We ran DFT-LDA on MgZn5Se6 in P3m1 and found that its cell volume per atom is 22.5 Å^3/atom.
Experimentally, YRh (Pm-3m) has a volume of 19.77 Å³/atom (diffraction). We ran r²SCAN+D3(BJ) on YRh in P63/mmc and found that its cell volume per atom is 21.7 Å^3/atom.
We ran MACE-MPA-0 (machine-learned potential) on In2SiO in I-42d and found that its cell volume per atom is 21.5 Å^3/atom.
When TiW3CN3 in P-6m2 is calculated with r2SCAN meta-GGA, the cell volume per atom is 10.0 Å^3/atom.
We ran HSE06 hybrid DFT on α-tungsten semicarbide in P-3m1 and found that its cell volume per atom is 12.4 Å^3/atom.
We ran DFT (PBEsol) on K3RbCl4F4 in Amm2 and found that its cell volume per atom is 22.4 Å^3/atom.
When Ag2Al2SeS3 in C2 is calculated with r2SCAN meta-GGA, the cell volume per atom is 22.0 Å^3/atom.
We ran r2SCAN meta-GGA on NbVN2 in Imm2 and found that its cell volume per atom is 9.8 Å^3/atom.
We ran DFT (PBEsol) on TiAgCuSn in F-43m and found that its cell volume per atom is 16.4 Å^3/atom.
When AuAgCu2 in P4/mmm is calculated with DFT-LDA (remark: doubtful: it relaxed to a cell whose proportions differ from the given one's by over 8%), the cell volume per atom is 13.7 Å^3/atom.
We ran optB88-vdW on TiSi2C3 in P3m1 and found that its cell volume per atom is 11.4 Å^3/atom.
When TlHI2 in C2/c is calculated with DFT-LDA, the cell volume per atom is 33.3 Å^3/atom.
We ran SevenNet-l3i5 (machine-learned potential) on Mg2Si2PAs3 in C2 and found that its cell volume per atom is 23.3 Å^3/atom.
In the lab, Pt3In (Pm-3m) shows a volume of 15.86 Å³/atom (diffraction). We ran r²SCAN+SOC on L12 Pt3In in Pm-3m and found that its cell volume per atom is 16.2 Å^3/atom.
We ran r2SCAN meta-GGA on SnGe7 in I-42m and found that its cell volume per atom is 24.3 Å^3/atom.
We ran HSE06 hybrid DFT on aluminium niobate in I-4m2 and found that its cell volume per atom is 11.3 Å^3/atom.